spin-polarised G₀W₀@r2SCAN run on FeIn(BO3)2 (R-3), start: r²SCAN finished: lowest empty d level relative to the conduction band minimum (G0W0 on top of r²SCAN) = 0.00 eV
r2SCANh run on Sr2YBiO6 (Pn-3) finished: enthalpy of formation = -2.63 eV atom⁻¹
r²SCAN run on ZrNb2C3 (P-3m1), rich: C finished: surface formation energy of the most favourable termination of the easiest face at the C-rich extreme = 1.59 J m⁻², electron work function for the energetically most favorable surface orientation and termination in the carbon-rich limit = 3.46 eV
r²SCAN run on (100)-oriented Ba2FeNbO6 surface (Fm-3m) finished: surface energy per unit area = 1.13 J m⁻²
r²SCAN run on Sr4ZnSi3 (Amm2) finished: crystal density = 3.61 g/cm³, formation energy ΔE_cp relative to the most competing phases = 35 meV atom⁻¹, energy of cohesion = 3.30 eV atom⁻¹, DOS(E_F) = 0.29 per eV per atom
r²SCAN run on Sr2Pd3Sb2As (Immm), (017) surface finished: surface energy per unit area = 0.80 J m⁻²
GGA-PBEsol run on alpha-GeTe (R3m), compare: structure finished: V_0 (PBEsol) = 26.19 Å3/atom, E_form at the PBEsol level = -0.097 eV atom⁻¹ [experiment: formation enthalpy -32.64 kJ/mol (298 K); GeTe (Fm-3m): volume 27.27 Å³/atom (diffraction)]
HSE run on ScInTe3 (Cmc2_1) finished: calculated VBM–CBM gap = 1.27 eV
r2SCAN+rVV10 run on (100)-oriented Zr24P8H surface (P2) finished: work function Φ = 3.41 eV
r²SCAN run on Co28Al (I-43m), point defect Ne_i finished: Ne–host binding energy for a single guest atom = -7.44 eV, lattice volume expansion due to a single neon interstitial = 17.1 Å^3, difference in total cell magnetic moment (with minus without one interstitial Ne atom) = 0.37 μ_B
r2SCAN+rVV10 run on ZnTeF6 (R-3) finished: enthalpy of formation = -2.30 eV atom⁻¹
r²SCAN run on (100)-oriented Mn3InC surface (Pm-3m) finished: surface energy per unit area = 1.39 J m⁻²